DFT results

## Rb$_{3}$C$_{6}$F$_{2}$ (space group R$\bar{3}$m, no. 166)
DFT (r2SCAN) results
minimum ħω_p over polarizations: 1.07 eV
intermediate-to-maximum principal plasma frequency ratio: 1
total solar absorptance of a smooth, flat surface: 53 %
daylight transmittance at a film thickness of 10 nm: 95 %
quasi-static Q$_{LSPR}$ (−ε$_{1}$/ε$_{2}$) at 633 nm: 1.22
optical reflectivity at a wavelength of 633 nm: 56 %

## WC-type zirconium monosulfide
r²SCAN+rVV10 results
shear modulus: 94 GPa
modulus of elasticity: 235 GPa

## RaPbF6 (space group R-3)
DD-r²SCANH with spin-orbit coupling results
calculated VBM–CBM gap: 7.82 eV

## ordered NiAlGe$_{0.5}$Si$_{0.5}$ (space group Pnma, no. 62)
DFT (r2SCAN) results
volume: 14.1 Å3/atom

## zinc beryllium sulfide ZnBeS$_{2}$ (space group P$\bar{4}$m2, no. 115), (112) facet
r²SCAN+rVV10 results
VBM depth below vacuum: 6.48 eV

## titanium(III) phosphide (TiP) (space group P6$_{3}$/mmc, no. 194)
DFT (r2SCAN) results
magnetic moment per atom: 0.00 μ_B/atom

## (310)-oriented gamma′-tetrairon mononitride surface (space group Pm$\bar{3}$m, no. 221)
DFT (r2SCAN) results
surface energy per unit area: 1.98 J/m2

## Ge2TeSe (space group R3m), temperature: 900, bands: hse06, carriers: electrons, doping: 19
AMSET without the carriers' screening of phonons (r²SCAN's bands fitted to HSE06's, with spin-orbit coupling) results
relative contribution of polar optical phonons to electron scattering in the pure crystal at 900 K: 71 %
1/τ$_{POP}$ (electrons, pure crystal, 900 K): 55.1 per ps
S (AMSET, n$_{e}$ = 10¹⁹ cm⁻³, T = 900 K): -353 μV K⁻¹

## La$_{2}$Cu$_{3}$Ga$_{5}$ intermetallic (space group P4mm, no. 99)
DFT (r2SCAN) results
intrinsic resistivity at 300 K: 22.3 μΩ-cm

## magnesium molybdenum nitride MgMo$_{2}$N$_{3}$ (space group P6$_{3}$/mmc, no. 194)
DFT (r2SCAN) results
compression modulus: 291 GPa

## mercury nickel oxide Hg$_{2}$Ni$_{3}$O$_{8}$ (space group C2/m, no. 12), temperature: 600, bands: hse06, carriers: holes, doping: 19
AMSET without the carriers' screening of phonons (r²SCAN's bands fitted to HSE06's, with spin-orbit coupling) results
μ$_{h}$ (AMSET, 600 K): 3 cm²/Vs
hole drift mobility along the second-best axis at T = 600 K from AMSET: 4 cm²/Vs
polar optical phonon (POP) fraction of intrinsic hole scattering at 600 K: 94 %
intrinsic hole–polar-phonon scattering rate at 600 K: 195.2 per ps
AMSET carrier mobility at a p-type doping level of 10¹⁹ cm⁻³ and T = 600 K: 3 cm²/Vs
electrical conductivity σ computed with AMSET for 10¹⁹ cm⁻³ hole doping at 600 K: 4 S/cm

## bismuth antimonide Bi$_{8}$Sb (space group P$\bar{3}$m1, no. 164)
r²SCAN+rVV10 results
E$_{form}$: 0.05 eV per atom

## scandium ruthenium nitride Sc$_{3}$RuN (space group Pm$\bar{3}$m, no. 221), (110) facet
DFT (r2SCAN) results
work function Φ: 3.08 eV

## Cu$_{2}$CdSiTeSe$_{3}$ (space group Cm, no. 8)
strained cells' levels (r²SCAN, without spin-orbit coupling) results
deformation potential constant for holes: 1.7 eV

## lithium trifluoroberyllate (LiBeF$_{3}$) (space group C2/c, no. 15)
DFT (r2SCAN) results
crystal density: 2.59 g cm⁻³
E$_{compound}$ − E$_{competing}$ phases: -1 meV/atom
crystal binding energy relative to isolated atoms: 4.99 eV per atom

## CaMnNH (space group P2$_{1}$/m, no. 11)
DFT (r2SCAN) results
volume: 13.3 Å3/atom

## ScPtAl intermetallic (space group Pnma, no. 62)
DFT (r2SCAN) results
r2SCAN resistivity of a square wire of width 8 nm at 300 K: 38.2 μΩ-cm

## CaLaTi$_{2}$O$_{5}$N (space group Pc, no. 7)
DFT (r2SCAN) results
calculated direct gap E$_{g}$^dir: 2.09 eV

## tin arsenide Sn$_{3}$As$_{4}$ (space group P$\bar{4}$3m, no. 215), (100) facet
DFT (r2SCAN) results
VBM depth below vacuum: 5.04 eV

## niobium vanadium oxide Nb$_{2}$V$_{4}$O$_{9}$ (space group Pbcn, no. 60)
r²SCAN+U results
maximum local magnetic moment: 2.06 μ_B
saturation magnetization: 0.00 T
energy of the lowest non-ferromagnetic order relative to the ferromagnetic state: -240 meV per magnetic atom

## Mn7RuO16 (space group Cmmm)
Meep, on r²SCAN+U results
wire-grid polarizer extinction ratio at 365 nm: 26.5 dB
transmission of the wire grid at 365 nm: 66 %

## LiGaGeSi$_{4}$As$_{2}$ (space group R3m, no. 160)
hybrid DFT (HSE06) results
calculated VBM–CBM gap: 0.42 eV

## LaBN$_{2}$ (space group P2$_{1}$, no. 4)
DFT (r2SCAN) results
volume: 13.2 Å3/atom
observed: LaBN2 (P-1): volume = 12.64 Å³/atom (diffraction)

## copper zinc selenide CuZnSe$_{2}$ (space group R3m, no. 160), wavelength: 633, thickness: 10
DFT (PBEsol) results
polarised reflectance contrast ΔR at 633 nm: 33 points
mean absorption cross section per unit volume of a small sphere in water at wavelengths from 400 to 700 nm: 10.6 μm² per μm³
mean absorption cross section per unit volume of a small sphere in water at wavelengths from 700 to 1350 nm: 24.2 μm² per μm³
average interband ε$_{2}$ from 800 to 2500 nm: 12.9